VAu7 in Fm-3m, No. 225 was studied in HISS, where its net spin moment equals 0.4 μ_B/atom.
magnesium dititanate in Cmcm, No. 63 was studied in PBEsol+DMFT, where its calculated E_gap equals 3.9 eV. As measured, it has a band gap of 3.4 eV (pseudobrookite).
Within PBEsol, ordered Sc0.625Ga0.375N in Pmmm, No. 47 is found to have a transverse acoustic velocity vT in polycrystalline form of 5.095 km/s and a θD from the mean sound velocity of 764.5 K.
Within PET-OMat-S (machine-learned potential), VP4 in C2/c is found to have a lowest optical phonon frequency at Γ (imaginary shown as negative) of 134.9 1/cm.
Within PET-MAD-S 1.6 (machine-learned potential), CaGeTe2 in P4/mmm, No. 123 is found to have a bulk elastic modulus of 45 GPa.
Zr2AgAl3 in R-3m was studied in HSE06, where its lowest optical phonon frequency at Γ (imaginary shown as negative) equals 114.7 1/cm.
La5YAu4Li2 in I4mm, No. 107 was studied in r²SCAN (remark: without LO-TO splitting), where its ω_max(Γ) equals 289 1/cm.
Within r²SCAN, FeRh2In in P4/mmm, No. 123 (under 6 GPa pressure) is found to have a lowest optical phonon frequency at Γ (imaginary shown as negative) of 142.8 1/cm.
Ti2NbZn in Fm-3m was studied in r²SCAN, where its V/N equals 16 Å³ per atom.
Within r²SCAN, AgCaCoH6 in F-43m is found to have a V/N of 9 Å³ per atom.
Within HSE06, Al2B3N5 in R3m (at 10 GPa) is found to have a calculated minimum direct energy gap of 5.121 eV.
Within SOGGA11, W2Nb2GeSi7 in P4mm, No. 99 is found to have a V/N of 15 Å³ per atom.
CaSiO2S in P4mm, No. 99 was studied in PBEsol, where its formation energy per atom equals -2.3 eV per atom.
Within HSE06, ZrTi2O6 in Cm, No. 8 is found to have a calculated E_gap of 4.7 eV.
Within r²SCAN, ordered Mg0.5Cd0.5As2 in F222, No. 22 is found to have a V/N of 25 Å³ per atom.
TiTaMoAl in F-43m, No. 216 was studied in r²SCAN, where its speed of sound (longitudinal, polycrystalline) equals 5.431 km/s, its transverse acoustic velocity vT in polycrystalline form equals 2.626 km/s and its θD from the mean sound velocity equals 346.5 K.
Mg4ZnS4Te in I-4, No. 82 was studied in LDA, where its V/N equals 23 Å³ per atom.
Au2Br3Cl in Pm was studied in r2SCAN+D3(BJ), where its minimum distance from Br to its nearest neighbors equals 2.556 Å and its longest Br bond length in the first coordination shell equals 2.559 Å.
KSmTe2 in R-3m was studied in r²SCAN, where its V/N equals 38 Å³ per atom.
Within PBEsol, SrHfF6 in Fm-3m is found to have a V/N of 21 Å³ per atom. Experimentally, SrHfF6 (P21/c) has a volume of 15.94 Å³/atom (293 K, diffraction).
Zr3Si3N8 in R-3m was studied in PBE0, where its VRH shear modulus G equals 89.50 GPa, its Young's modulus E in the Hill approximation equals 239.4 GPa, its frequency of the highest optical mode at Γ in the computed cell equals 915.4 1/cm, its E_mix (ref. Si3N4 and Zr3N4, both Fd-3m) equals 319.3 meV/atom, its ν_VRH equals 0.338 and its speed of sound (longitudinal, polycrystalline) equals 8.407 km/s.
MgGeN2 in R3m (+0.5% uniaxial strain along [0001]) was studied in HSE06, where its calculated minimum direct energy gap equals 1.508 eV, its E(ε) − E(0) equals 0.279 meV/atom and its tension-positive uniaxial stress equals 1.513 GPa. Measurements on MgGeN2 (Pna21) find a band gap of 4.28 eV (film, optical transmittance).
Mg2AuAg in I-4m2, No. 119 was studied in r²SCAN, where its V/N equals 18 Å³ per atom.
Within LDA, In2Al3GaAs4P2 in Cm, No. 8 (under 1 GPa pressure) is found to have a calculated E_gap of 0.6 eV.